DFT results

formula & symmetry & experiment & method & result \\
\hline
SnIrNb & F-43m, #216 & - & r2SCAN & ρ_calc 11.24 g/cc; energy relative to competing phases -241 meV atom⁻¹; atomization energy per atom 6.26 eV per atom \\
PdRh2ScB & Pmma, #51 & - & r2SCAN & net spin moment 0.00 μB/atom \\
ZnAl2S4 & I-42m & ZnAl2S4 (Fd-3m): band gap 3.5 eV (single crystal, 300 K, optical absorption edge) & DD-RSH-CAM with spin-orbit coupling & computed band gap 4.74 eV \\
Li2VO6As & Pna21, #33 & - & r²SCAN+U & E_form -2.10 eV per atom \\
Be3SbF9 & R3, #146 & - & r²SCAN+rVV10 & computed band gap 5.52 eV \\
β-LiAsSe2 & - & band gap 1.06 eV (powder) & GW (G0W0 from r²SCAN) & computed band gap 1.30 eV \\
Cd2PbO4 & Pbam, #55 & - & r2SCAN & E_form -1.17 eV per atom \\
Mn2CuF6 & P1, #1 & - & r²SCAN+U & E_form -2.55 eV per atom \\
LiPN2 & I-42d & - & HSE06 & computed minimum direct energy gap 6.04 eV \\
Bi2SnK2 & Ibam, #72 & - & HSE06 & computed band gap 0.69 eV \\
W2Ta3 & I4/mmm, #139 & - & PBEsol & average volume per atom 16.7 Å³ per atom \\
Sn2NiSrSb & I4mm, #107 & - & r2SCAN & computed band gap 0.00 eV \\